Computed values

SevenNet-l3i5 (machine-learned potential) gives Nb₂TaCN₂ (I4mm) a bulk elastic modulus of 277 GPa.

MACE-MPA-0+D3(BJ) (machine-learned potential) gives SnSSe (P3m1) (same cell size and shape as GeSSe) a bulk elastic modulus of 64 GPa.

DFT (PBEsol) predicts that TiOsTe (F-43m) has a bulk elastic modulus of 176 GPa.

DFT (PBEsol) gives ScTaO4 (Cmmm) a bulk elastic modulus of 203 GPa.

rev-vdW-DF2 gives CaH₂O₂ (P3̄m1) a bulk elastic modulus of 38 GPa. Experiment gives it a bulk modulus of 33 GPa.

DFT-LDA gives ordered Sn₀.₃Ge₀.₃Si₀.₄ (Imm2) a bulk elastic modulus of 70 GPa.

DFT (PBE) predicts that InS (Fm-3m) has a bulk elastic modulus of 57 GPa.

PET-MAD-S 1.6 (machine-learned potential) gives CV₂ (P3̄m1) a bulk elastic modulus of 213 GPa.

DFT (PBE) gives Heusler TiCo2Sn (Fm-3m) a bulk elastic modulus of 166 GPa.

PW91 gives hafnium mononitride (HfN) (Fm3̄m) (same cell size and shape as InN) a bulk elastic modulus of 163 GPa. Experimentally, unstrained HfN (rock salt, Fm-3m) has a bulk modulus of 306 GPa (from single-crystal elastic constants).

MACE-MPA-0 (machine-learned potential) gives Cd₂ZnTe₃ (P3m1) a bulk elastic modulus of 37 GPa.

DFT (PBEsol) predicts that caesium fluoride (CsF) (P6₃/mmc) has a bulk elastic modulus of 20 GPa. As measured, CsF (Fm-3m) has a bulk modulus of 25 GPa (295 K, average of room-temperature measurements in Landolt-Börnstein).

PET-OMat-S (machine-learned potential) gives ordered AlAs₀.₅Sb₀.₅ (R3m) a bulk elastic modulus of 57 GPa.

DFT (PBE) gives HfGe₂SiO₈ (P2) a bulk elastic modulus of 218 GPa.

rigid-ion Morse (force field) predicts that rutile-type silicon dioxide has a bulk elastic modulus of 297 GPa. Experiment gives SiO2 (P42/mnm) a bulk modulus of 288 GPa (stishovite, isothermal, static compression).

r2SCAN+rVV10 gives Cu3Au-type HfRh₃ a bulk elastic modulus of 249 GPa.

r2SCAN meta-GGA predicts that B2 rhodium aluminide has a bulk elastic modulus of 216 GPa.

EAM (force field) predicts that CoPtNi₂ (C2/m) has a bulk elastic modulus of 200 GPa.

DFT (PBEsol) predicts that Ba2PbTi3O9 (P-3m1) has a bulk elastic modulus of 184 GPa.

DFT (PBE) predicts that ordered Sc₀.₇₅In₀.₂₅N (P4/mmm) has a bulk elastic modulus of 187 GPa.

PBE+D3(BJ) predicts that Pt3S2Se4 (C2/m) has a bulk elastic modulus of 64 GPa.

Stillinger-Weber (force field) predicts that zinc telluride (ZnTe) (P6₄22) (remark: doubtful: it relaxed to a cell whose proportions differ from the given one's by over 8%) has a bulk elastic modulus of 66 GPa. As measured, ZnTe (F-43m) has a bulk modulus of 50.9 GPa.

SevenNet-0 (machine-learned potential) predicts that InBNSb (R3m) (remark: doubtful: it relaxed to a cell whose proportions differ from the given one's by over 8%) has a bulk elastic modulus of 59 GPa.

DFT (PBEsol) predicts that delta-AuSn (P63/mmc) has a bulk elastic modulus of 91 GPa.